Simulation summary

Calculations on a (100)-oriented anti-rutile Ti2N surface (4.9 Å thick layer) with GGA-PBE yield a computed band gap of 0.00 eV.
With r2SCAN0, we obtain for Zn4SnGeSi2N8 (P1) a computed band gap of 4.11 eV.
With HSE06@PBE, we obtain for a (11-20)-oriented LaAlH6 surface (R-3m) (6.4 Å thick layer) a computed band gap of 3.45 eV.
With GW (G₀W₀@PBEsol), we obtain for α-KHF2 (I4/mcm) a computed band gap of 11.28 eV.
Calculations on Li2ScInO4 (I-4m2) with r²SCAN yield a computed band gap of 3.66 eV.
Calculations on In4Al2P5Sb (Pm) with HSE06@PBE yield a computed band gap of 0.98 eV.
With GGA-PBEsol, we obtain for a (100)-oriented Mg5ZnO6 surface (C2/m) (12.8 Å thick layer) a computed band gap of 3.01 eV.
With LAK, we obtain for NaNCO (R3m) a computed band gap of 4.81 eV.
Calculations on a (0001)-oriented slab of Gd2O3 (about 12 Å thick, with sulfur in place of the outermost oxygen) with GGA-PBEsol yield a computed band gap of 1.68 eV.
With HSEsol, we obtain for Li4BaN2 (I41/amd) a computed band gap of 1.55 eV.
With HSE03, we obtain for a (11-20)-oriented BeZn3S3Se surface (P3m1) (7.5 Å thick layer) a computed band gap of 3.62 eV.
In experiments on bulk PbBr2 (Pnma), the band gap is 4.1 eV (8 K, two-photon excitation spectroscopy). Calculations on a sheet of PbBr2 (R-3m) (1 layer) with GGA-PBE yield a computed band gap of 2.79 eV.